Calculated properties

Measurements on unstrained InGaO3 (P63/mmc) find a volume of 11.42 Å³/atom (diffraction). Calculations on InGaO3 (Cm) (ε_biax = +1.2% in the (001) plane) with PET-OMat-S+D3(BJ) (machine-learned potential) yield a mean atomic volume of 12.6 Å³ per atom.

Calculations on LuYAl2O6 (P4/mmm) with DFT-PBE yield a mean atomic volume of 10.0 Å³ per atom.

Calculations on Pb2SnTiO6 (P4mm) with MACE-MPA-0 (machine-learned potential) yield a mean atomic volume of 13.8 Å³ per atom.

When MgTe2 (Pa-3) is measured, the volume is 28.89 Å³/atom (diffraction). With DFT (LDA), we obtain for pyrite-type MgTe2 (Pa-3) a mean atomic volume of 27.9 Å³ per atom.

In experiments on Ag (P63/mmc), the volume is 17.81 Å³/atom (diffraction). Calculations on hcp Ag with vdW-DF-cx yield a mean atomic volume of 17.1 Å³ per atom.

Calculations on WMoS2Se2 (P-6m2) (+1% biaxial strain in the (0001) plane) with PBE+D3(BJ) yield a mean atomic volume of 18.8 Å³ per atom.

Calculations on CoPtAl6 (P-6m2) with DFT-PBEsol yield a mean atomic volume of 14.9 Å³ per atom.

Calculations on Ba3Ti2PbO9 (Cmmm) with MACE-MPA-0 (machine-learned potential) yield a mean atomic volume of 14.2 Å³ per atom.

With PBE+U, we obtain for TiC2O6 (C222) a mean atomic volume of 11.7 Å³ per atom.

With DFT-r2SCAN, we obtain for Ni3O4 spinel (remark: not the ground state; doubtful) a mean atomic volume of 9.3 Å³ per atom.

Calculations on Tm3Ni6Si2 (Im-3m) with DFT-PBE yield a mean atomic volume of 14.9 Å³ per atom.

Experiment gives unstrained SrCoO3 (Pm-3m) a volume of 11.23 Å³/atom (diffraction). Calculations on cubic perovskite SrCoO3 (Pm-3m) (-2.4% biaxial strain in the (001) plane) with DFT-PBE yield a mean atomic volume of 11.1 Å³ per atom.

With rev-vdW-DF2, we obtain for Al3B5As8 (Pm) (at 2 GPa) a mean atomic volume of 16.5 Å³ per atom.

With GFN1-xTB (tight binding), we obtain for AlInGa2P3As (Ima2) a mean atomic volume of 23.0 Å³ per atom.

Experiment gives ZnO (P63mc) a volume of 11.90 Å³/atom (298 K, diffraction). Calculations on B3 ZnO with PBEsol+D3 yield a mean atomic volume of 11.7 Å³ per atom.

With DFT (LDA), we obtain for HfSi2O6 (C2) a mean atomic volume of 13.3 Å³ per atom.

Calculations on BiRuFe2O6 (R3) with DFT-PBEsol yield a mean atomic volume of 11.3 Å³ per atom.

Calculations on ordered Hf0.25Ti0.75Si (Pmmm) with DFT-PBEsol yield a mean atomic volume of 14.9 Å³ per atom.

With PBE+rVV10L, we obtain for In2AuSb3 (Imm2) a mean atomic volume of 33.6 Å³ per atom.

With PET-OMAD-S (machine-learned potential), we obtain for WTi3Si4 (Pmm2) (ε_biax = +1% in the (010) plane) a mean atomic volume of 14.7 Å³ per atom.

Calculations on In2AlP3 (I-4m2) with DFT-r2SCAN yield a mean atomic volume of 23.8 Å³ per atom.

When unstrained Be2C (Fm-3m) is measured, the volume is 6.77 Å³/atom (diffraction). Calculations on antifluorite Be2C (ε_biax = +0.8% in the (110) plane) with SevenNet-l3i5 (machine-learned potential) yield a mean atomic volume of 6.8 Å³ per atom.

Calculations on MnIrGe (Pnma) with DFT-PBE yield a mean atomic volume of 15.1 Å³ per atom.

As measured, unstrained Al2Cu (I4/mcm) has a volume of 14.96 Å³/atom (diffraction). With DFT-PBE, we obtain for Al2Cu (P-3m1) (+2.4% biaxial strain in the (0001) plane) a mean atomic volume of 15.3 Å³ per atom.